formula & space group & case & experiment & method & result \\
\hline
indium aluminum phosphide InAlP2 & P-4m2, tetragonal & +2.4% biaxial strain in the (100) plane & - & DFT-PBEsol & VRH Poisson's ratio 0.258; polycrystalline longitudinal sound velocity 5.688 km s⁻¹; transverse wave speed cT in a polycrystalline solid 3.247 km s⁻¹; θD from elastic constants 375.1 K \\
thallium yttrium sulfide TlYS2 & R-3m, rhombohedral & - & - & DFT-PBEsol & hole effective mass mh* harmonically averaged over directions 0.308 m0; isotropic shear modulus μ (Hill approximation) 29.49 GPa; Hill Young's modulus EH 74.35 GPa; single-crystal elastic constant C11 92.66 GPa; single-crystal elastic constant C12 26.69 GPa \\
sodium arsenide NaAs3 & R-3m, rhombohedral & - & - & DFT-PBEsol & D_calc 3.112 g/cc; average nearest-neighbor distance 2.447 angstrom; a 5.147 angstrom; c-axis lattice parameter 17.29 angstrom; As-site bond distance averaged over the first neighbor shell 2.250 angstrom \\
B1 lead monosulfide & - & at 3 GPa & PbS (Fm-3m) at ambient pressure: volume = 25.98 Å³/atom (200 K, diffraction) & LAK & average volume per atom 27 Å^3/atom \\